Calculated properties

crystal, space group, method, result, expt.
K3BiO4, P-1, DFT-PBE, average volume per atom 19.9 Å³/atom, volume = 18.71 Å³/atom (diffraction)
K1 Sb1 Sr1, "Pnma, No. 62", DFT-PBE, ΔE_f -0.80 eV per atom, -